| Crystal | Symmetry | Case | Functional | Volume [Å³/atom] | expt. |
|---|---|---|---|---|---|
| Zr2TiGa3 | P4/mmm | - | HSE06 | 17.8 | - |
| Mg2PbHg9S6Te6 | Cm | - | r²SCAN | 30.8 | - |
| Gd2Mn2O7 | C2/m | -1.2% uniaxial strain along [100] | PET-OMat-S (machine-learned potential) | 15.3 | - |
| Sr2HfPtO6 | Fm-3m | at 2.5 GPa | PBEsol | 12.8 | - |
| chlorothiazide form I (C7H6ClN3O4S2) | - | - | SevenNet-l3i5+D3(BJ) (machine-learned potential) | 11.1 | volume 11.34 Å³/atom (130 K, diffraction) |
| VNiAs | Pnma | +1% uniaxial strain along [100] | r²SCAN | 12.9 | - |
| RuPtNi4Si6 | Pmm2 | - | PBEsol | 12.1 | - |
| C6H8As8S8 | C2/m | at 3 GPa | rVV10 | 16.2 | - |
| Ti3NbFe | C2/m | at 8 GPa | PBEsol | 14.3 | - |
| rutile HfO2 | P42/mnm | - | WC | 12.4 | HfO2 (P21/c): volume 11.53 Å³/atom (diffraction) |
| InTaNi2 | P4/mmm | - | HSE06 | 15.0 | - |
| Ag2SbScSe4 | Ama2 | - | r²SCAN | 28.8 | - |